Crystal & Symmetry & System & measured & Method & Remark & Volume [A^3/atom] \\
\hline
Cl$_{2}$HgO$_{2}$Sr$_{2}$ & No. 12 & -0.5% biaxial strain in the (001) plane & - & r2SCAN & - & 22 \\
Ag$_{8}$CoCu & No. 65 & - & - & r2SCAN & not the ground state & 16 \\
alpha-cristobalite germanium dioxide & - & - & GeO2 (P42/mnm): volume 9.26 Å³/atom (diffraction) & AM05 & - & 16 \\
SnGe4 & Imma & +1.2% biaxial strain in the (100) plane & - & r²SCAN+rVV10 & - & 25 \\
LaMgSi & No. 109 & - & - & PBEsol & - & 25 \\
IrMgPtZn & No. 216 & - & - & SCAN & - & 14 \\
LiGeAs & R3m & - & - & r2SCAN & - & 20 \\
Sr2CdO2Br2 & C2/m & - & - & r²SCAN+D3(BJ) & - & 23 \\